Calculated properties

When ScInGa2O6 in R3 (+0.75% biaxial strain in the (0001) plane) is calculated with RPBE, the theoretical smallest direct gap is 2.763 eV.

When AgH4AsO4 in P2/m is calculated with HSE06@PBE, the theoretical smallest direct gap is 3.087 eV.

When ordered BaHf0.5Zr0.5O3 in P4/mmm (+3% uniaxial strain along [100]) is calculated with HSE06@PBE, the theoretical smallest direct gap is 5.019 eV.

When alpha-GaPO4 in P3121 (+2.4% biaxial strain in the (0001) plane) is calculated with HSE06@PBE, the theoretical smallest direct gap is 6.344 eV. In the lab, unstrained GaPO4 (P3121) shows a band gap of 7.1 eV.

When BC8 C is calculated with GGA-PBEsol, the theoretical smallest direct gap is 2.283 eV. Experimentally, C (diamond, Fd-3m) has a smallest direct gap of 7.3 eV (Γ25'v to Γ15c).

When Cs2LiBiCl6 in P4/mmm is calculated with HSE06@PBE, the theoretical smallest direct gap is 2.053 eV.

When Ge3N4 in I-43d (-1.5% biaxial strain in the (111) plane) is calculated with PBE0@PBE, the theoretical smallest direct gap is 4.303 eV.

We ran HSE06 hybrid DFT on Cs2PbGeI6 in Fm-3m and found that its theoretical smallest direct gap is 1.185 eV.